When P2S3 (Pmn21) is calculated with rVV10, the volume per atom is 25.0 Å^3/atom.

When CaHg$_4$S$_3$Te$_2$ (R3m, no. 160) is calculated with PET-MAD-S 1.6 (machine-learned potential), the volume per atom is 30.9 Å^3/atom.

We ran r2SCAN on YRuIr (Imma, no. 74) and found that its volume per atom is 17.7 Å^3/atom.

We ran SevenNet-0 (machine-learned potential) on Ba2BiBr (C2/m) and found that its volume per atom is 42.7 Å^3/atom.

Measurements on ZnAl2S4 (Fd-3m) find a volume of 17.88 Å³/atom (diffraction). We ran PET-OMat-S (machine-learned potential) on ZnAl$_2$S$_4$ (P$\bar{4}$2m, no. 111) and found that its volume per atom is 21.0 Å^3/atom.

We ran PBEsol on ordered Mg$_{0.5}$Zn$_{0.5}$O (P6$_3$mc, no. 186) (6 GPa) and found that its volume per atom is 11.4 Å^3/atom.

We ran LDA on ordered SrSe$_{0.5}$Te$_{0.5}$ (P4/mmm, no. 123) and found that its volume per atom is 31.9 Å^3/atom.

We ran PET-OMAD-S (machine-learned potential) on ordered AlAs$_{0.5}$Sb$_{0.5}$ (Pmn2$_1$, no. 31) (4.5 GPa) and found that its volume per atom is 24.1 Å^3/atom.